DFT results

crystal & symmetry & system & functional & remark & result & experiment \\
\hline
InBiCr$_{2}$O$_{6}$ & R3, #146 & - & PBE & - & net moment 0.6 μB/atom & - \\
ReSSe & R3m, #160 & - & r²SCAN & - & density of states within about 0.2 eV of the Fermi level 0.668 states/eV per atom; mean Fermi velocity 3.641 10⁵ m/s & - \\
rutile HfO$_{2}$ & - & - & PBE & - & volume 13 Å³/atom & HfO2 (P21/c): volume 11.53 Å³/atom (diffraction) \\
PbF$_{4}$ & I4/mmm, #139 & under 4 GPa pressure & PBEsol+D3(BJ) & - & theoretical band gap 2.1 eV & - \\
VIrSi2 & Pmc21 & -3% biaxial strain in the (001) plane & TPSS & - & density of states within about 0.2 eV of the Fermi level 0.518 states/eV per atom & - \\
MnRh$_{2}$O$_{4}$ & Fd$\bar{3}$m, #227 & - & PW91 & - & theoretical band gap 0.8 eV & - \\
cubic perovskite CaZrO$_{3}$ & - & - & r²SCAN & doubtful & hole mass (harmonic mean over directions) 1.287 m_e & - \\
WMo$_{5}$N$_{6}$ & C2/m, #12 & [001] axis strained uniaxially by +1% & PET-MAD-S 1.6 (machine-learned potential) & - & volume 10 Å³/atom & - \\